DFT results

Q: What does r2SCAN meta-GGA give for Ge1 La1 Ru1 (No. 129)?
A: The density ρ is 7.80 g/cc, the cohesive energy E_c is 5.45 eV atom⁻¹ and the density of states at the Fermi level is 0.811 per eV per atom.

Q: What does r2SCAN meta-GGA give for LiAlS2 (lithium aluminum disulfide) (No. 1)?
A: The density ρ is 2.06 g/cc, the formation energy ΔE_cp relative to the most competing phases is 30 meV atom⁻¹ and the cohesive energy E_c is 4.21 eV atom⁻¹.

Task: estimate the r2SCAN meta-GGA result for YAgSn2 (P4/mmm).
Answer: formation energy per atom -0.43 eV atom⁻¹

Task: estimate the GGA-PBE result for In2 Pt1 (No. 140).
Answer: formation energy per atom -0.39 eV atom⁻¹

Task: estimate the r2SCAN meta-GGA result for MoSe2: monolayer MoSe2 with 3 H added and 2 Se removed, structure 70954f.
Answer: E_rel (start = 0) -3.68 eV

Q: What does r2SCAN+rVV10 give for BaInGeH (P3m1)?
A: The atomic volume is 24.1 A^3/atom.

Task: estimate the HSE06 hybrid DFT result for Al1 Ba1 Po5 Sc1 Sr1 (No. 36).
Answer: calculated E_g^dir 1.31 eV

Q: What does the study of a defect in HSE06 (on r2SCAN+rVV10's structures) give for a P substitutional on S (P_S) in Cu2 Li2 S4 Si1 (No. 62)?
A: The defect acceptor ionization energy E_A − E_V calculated with HSE06 is 0.68 eV and the HSE06 ionization energy of the deepest defect level, measured from the nearer band edge is 0.68 eV.

Task: estimate the GGA-PBE result for the Bi1 N2 Th2(103) surface (No. 139).
Answer: WF 3.20 eV

Q: What does r2SCAN meta-GGA give for ordered Ga1.5Al0.5O3 (No. 33)?
A: The formation energy per atom is -2.37 eV atom⁻¹.

Q: What does r2SCAN meta-GGA give for C4 Y2 Zr3 (No. 164)?
A: The magnetic moment per atom is 0.00 μ_B/atom.

Task: estimate the r2SCAN meta-GGA result for the Ba2 In1 Rh3(10-11) surface (No. 166).
Answer: WF 2.19 eV

Task: estimate the r2SCAN meta-GGA result for the Au1 Th1(111) surface (No. 63) (remark: perhaps lowered by a distortion).
Answer: surface energy σ 1.05 J/m2

Task: estimate the GGA-PBE result for the C15 LaRh2(111) surface.
Answer: WF 2.75 eV

Task: estimate the r2SCAN meta-GGA result for Th2ZnSb2N2 (C2).
Answer: density ρ 8.59 g/cc, cohesive energy E_c 5.24 eV atom⁻¹ and density of states at the Fermi level 0.063 per eV per atom

Task: estimate the r2SCAN meta-GGA result for UAs (uranium arsenide) (No. 166).
Answer: atomic volume 25.7 A^3/atom
Experimentally, UAs (Fm-3m) has a volume of 23.96 Å³/atom (diffraction).